Ag2CuAl2 in Immm, -0.5% biaxial strain in the (001) plane
functional: PBE
electronic DOS in a window of about ±0.2 eV centered on the Fermi energy: 0.295 states/eV per atom
strain-induced change in total energy: 0.487 meV atom⁻¹
⟨σ$_{∥}$⟩ (tension positive): -0.857 GPa

lanthanum orthochromite in Pm-3m, #221
functional: PBE
remark: not the ground state
V/N: 11.8 Å^3/atom
lab value: volume 11.86 Å³/atom (diffraction)

Cd$_{2}$Zn$_{8}$S$_{8}$TeSe in Pm
functional: PBE
computed VBM–CBM gap: 0.63 eV

WReTe4 in P-6m2, at 0.5 GPa
functional: HSEsol
maximum local spin moment: 0.849 Bohr magnetons

BaReSbBi in I4/mmm
functional: PBEsol
V/N: 28.1 Å^3/atom

SiC$_{3}$ in R3m
functional: PBEsol
a-axis lattice constant: 2.821 angstrom
lattice parameter c: 14.03 angstrom
ρ$_{calc}$: 3.304 g/cm^3
mean NN distance: 1.640 angstrom
min. Si–1NN distance: 1.789 angstrom
longest Si–X distance (X = first-shell neighbor): 1.890 angstrom

ordered CdS$_{0.5}$Te$_{0.5}$ in R3m
functional: LDA
V/N: 28.3 Å^3/atom

Hf$_{2}$SnTiS$_{8}$, freestanding sheet
functional: PBEsol
mean NN distance: 2.473 angstrom
distance between the outermost atomic planes: 3.274 angstrom
a-axis lattice constant: 3.556 angstrom
cell parameter along the b axis: 12.36 angstrom
⟨d⟩ from the Sn site to its 6 NNs: 2.569 angstrom

Cu$_{2}$PdSn in Fm-3m
functional: PBEsol
ΔH$_{f}$: -0.17 eV atom⁻¹

MoVTe4, sheet
functional: r2SCAN
electronic DOS in a window of about ±0.2 eV centered on the Fermi energy: 0.560 states/eV per atom

AlB2-type HfB$_{2}$ in P6/mmm
functional: PBEsol
ρ$_{calc}$: 11.38 g/cm^3
mean NN distance: 2.035 angstrom
a-axis lattice constant: 3.127 angstrom
lattice parameter c: 3.448 angstrom
⟨d⟩ from the Hf site to its 12 NNs: 2.496 angstrom
lab value: density 11.2 g/cm³ (AlB2 type, X-ray density), a = 3.142, c = 3.477 Å (powder, 300 K, X-ray diffraction)

zinc-blende Si$_{0.5}$Ge$_{0.5}$, under biaxial strain of +3.6% in the (110) plane
functional: SCAN
V/N: 22.6 Å^3/atom

Na2TiMoO6 (sodium titanium molybdenum oxide) in R3, -3% biaxial strain parallel to (0001)
functional: HSEsol
computed smallest direct gap: 3.381 eV

NbWCO in Pmma
functional: PET-MAD-S 1.6 (machine-learned potential)
arithmetic mean of the Voigt and Reuss shear moduli: 84.91 GPa
polycrystalline Young's modulus (Hill): 228.0 GPa
Voigt-Reuss-Hill Poisson ratio ν$_{VRH}$: 0.342
polycrystalline longitudinal sound velocity: 5.586 km s⁻¹
polycrystalline transverse sound velocity: 2.735 km s⁻¹
θ$_{D}$^el: 409.4 K

rock-salt ZnO, under biaxial strain of -1% in the (111) plane
functional: GW (G0W0 from LDA)
computed smallest direct gap: 3.413 eV
lab value: unstrained ZnO (wurtzite, P63mc): band gap 3.2 eV

SrGaGeH in P3m1, under biaxial strain of +2% in the (10-10) plane
functional: PBE
V/N: 20.4 Å^3/atom

ordered ZnS$_{0.5}$Se$_{0.5}$ in P3m1, under biaxial strain of -1.5% in the (0001) plane
functional: Stillinger-Weber (force field)
strain-induced change in total energy: 4.303 meV atom⁻¹
⟨σ$_{∥}$⟩ (tension positive): -2.227 GPa

CdBe$_{4}$S$_{3}$Se$_{2}$ in R3m
functional: r2SCAN
hole effective mass m$_{h}$* harmonically averaged over directions: 0.690 m_0

Nb3WO8 in P2/m
functional: PBEsol
ΔH$_{f}$: -2.46 eV atom⁻¹

Ag$_{2}$InSn in Cmmm, under biaxial strain of +2% in the (010) plane
functional: r2SCAN
average electron speed at the Fermi level: 11.43 10⁵ m/s
strain-induced change in total energy: 5.240 meV atom⁻¹
⟨σ$_{∥}$⟩ (tension positive): 1.902 GPa

SrSnNb$_{2}$O$_{6}$ in P4/mmm
functional: MACE-MPA-0 (machine-learned potential)
bulk modulus K: 184 GPa

LaInN$_{2}$ in P4/mmm
functional: r2SCAN
electronic DOS in a window of about ±0.2 eV centered on the Fermi energy: 0.276 states/eV per atom
average electron speed at the Fermi level: 2.834 10⁵ m/s

SiC in P63/mmc
functional: LDA
ΔH$_{f}$: 0.52 eV atom⁻¹
lab value: SiC (phase not stated): formation enthalpy -65.3 kJ/mol (298 K, marked uncertain)

brownmillerite Sr$_{2}$In$_{2}$O$_{5}$
functional: r2SCAN
V/N: 15.6 Å^3/atom
lab value: volume 15.46 Å³/atom (diffraction)

Ta in Fm-3m
functional: r2SCAN
electronic DOS in a window of about ±0.2 eV centered on the Fermi energy: 1.099 states/eV per atom
average electron speed at the Fermi level: 5.868 10⁵ m/s

WMo$_{2}$N$_{3}$ in Cmc2$_{1}$, under biaxial strain of +0.75% in the (001) plane
functional: r2SCAN
electronic DOS in a window of about ±0.4 eV centered on the Fermi energy: 0.450 states/eV per atom
strain-induced change in total energy: 2.169 meV atom⁻¹
⟨σ$_{∥}$⟩ (tension positive): 4.961 GPa

Pb$_{6}$S$_{5}$Se in C2/m, pressurized to 4 GPa
functional: PBEsol
V/N: 24.6 Å^3/atom

Pb2HfZrO6 in P4mm, -1.6% biaxial strain in the (110) plane
functional: SevenNet-l3i5+D3(BJ) (machine-learned potential)
V/N: 14.2 Å^3/atom

In$_{3}$PAs$_{2}$ in P3m1
functional: PBEsol
bulk modulus K: 59 GPa

In2PN in P-4m2, at 2 GPa
functional: PBE
computed VBM–CBM gap: 0.00 eV

PbSe2O5 in P21/c, -1.5% uniaxial strain along [010]
functional: r2SCAN
conduction-band effective mass: 1.66 m_0

KLiTa$_{2}$O$_{6}$ in Pmm2
functional: LDA
conduction-band effective mass: 0.46 m_0